1. Pd7Ge (space group Fm-3m), +1.2% biaxial strain in the (001) plane: GFN1-xTB (tight binding) cell volume per atom 15.4 Å³/atom
2. Li2Ga2S3Te (space group C2): HSE06 hybrid DFT cell volume per atom 22.2 Å³/atom
3. Rh2Au (space group P-3m1): r²SCAN-L cell volume per atom 15.4 Å³/atom
4. Cd3Zn2Te4Se (space group Cm), at 1.5 GPa: DFT (PBEsol) cell volume per atom 29.3 Å³/atom
5. CuAg4 (space group Immm): SevenNet-l3i5 (machine-learned potential) cell volume per atom 16.9 Å³/atom
6. Ag7Al3 (space group C2/m): EAM (force field) cell volume per atom 16.8 Å³/atom
7. PbCdSn4S6 (space group P2/m), at 8 GPa: optPBE-vdW cell volume per atom 22.4 Å³/atom
8. Mn2CrGa3 (space group P4/mmm): r2SCAN meta-GGA (remark: not the ground state) cell volume per atom 14.4 Å³/atom
9. Ca4FeNi2C5 (space group C2/m), biaxially strained by -3% in the (001) plane: HSE06 hybrid DFT (remark: not the ground state; doubtful: the run may have ended in a false, metastable or unconverged electronic or spin state) cell volume per atom 15.8 Å³/atom
10. Sb2Se (space group C2/m): MACE-MPA-0 (machine-learned potential) (remark: doubtful: it relaxed to a cell whose proportions differ from the given one's by over 8%) cell volume per atom 34.7 Å³/atom
11. arsenic dioxide (space group Pmna), at 4.5 GPa: r²SCAN+D3(BJ) cell volume per atom 12.2 Å³/atom; vs experiment: AsO2 (Pnma) at ambient pressure: volume 13.63 Å³/atom (diffraction)
12. Ti2VMoSe8 (space group Pmm2): r²SCAN+rVV10 cell volume per atom 21.4 Å³/atom
13. InGa5Al2As8 (space group C2): DFT (PBEsol) cell volume per atom 23.3 Å³/atom
14. LaAu2SbAs (space group P4/nmm): HSE06 hybrid DFT cell volume per atom 23.5 Å³/atom
15. Au3AsS4 (space group I-42m): r2SCAN meta-GGA cell volume per atom 22.1 Å³/atom
16. InCuGa2O4 (space group P-6m2): MACE-MPA-0 (machine-learned potential) cell volume per atom 12.4 Å³/atom
17. CoCuAs (space group P4/nmm): r2SCAN meta-GGA cell volume per atom 13.1 Å³/atom
18. GeNH6F (space group R3m): rev-vdW-DF2 cell volume per atom 10.5 Å³/atom
19. CrAs3Se6S2 (space group C2/m): rev-vdW-DF2 cell volume per atom 22.0 Å³/atom
20. Co3CuAl4 (space group P4/mmm): MACE-MPA-0 (machine-learned potential) cell volume per atom 11.9 Å³/atom
21. zinc tin trioxide (space group R-3c): r2SCAN meta-GGA cell volume per atom 11.5 Å³/atom
22. CuSn3O4 (space group P4mm), biaxially strained by -2% in the (001) plane: r²SCAN+rVV10 cell volume per atom 15.8 Å³/atom
23. anticotunnite dilithium oxide, biaxially strained by +3% in the (100) plane: SevenNet-l3i5+D3(BJ) (machine-learned potential) cell volume per atom 7.6 Å³/atom; vs experiment: unstrained Li2O (Fm-3m): volume 8.18 Å³/atom (diffraction)
24. Cd2HgBeTe4 (space group Cm): HSE06 hybrid DFT cell volume per atom 31.7 Å³/atom
25. FeBi2PbO6 (space group R3), R3 order with 29% unlike pairs: r2SCAN meta-GGA cell volume per atom 14.5 Å³/atom
26. CrMo2C2 (space group R-3m): DFT (PBEsol) cell volume per atom 10.7 Å³/atom
27. Pd7Sb (space group Fm-3m): r2SCAN meta-GGA cell volume per atom 15.6 Å³/atom
28. Ni2B (space group I4/mcm), -0.5% uniaxial strain along [001]: mBEEF cell volume per atom 8.4 Å³/atom; vs experiment: unstrained Ni2B (I4/mcm): volume 8.82 Å³/atom (diffraction)
29. Mo2Al2C (space group P63/mmc): r2SCAN meta-GGA cell volume per atom 14.5 Å³/atom
30. BaLaAlO4 (space group I4mm): WC cell volume per atom 13.4 Å³/atom
31. SrLi6Zn4 (space group P-6m2): MACE-MPA-0 (machine-learned potential) cell volume per atom 19.5 Å³/atom
32. Sb (space group Fm-3m): SevenNet-l3i5 (machine-learned potential) cell volume per atom 27.4 Å³/atom; vs experiment: volume 24.49 Å³/atom (diffraction)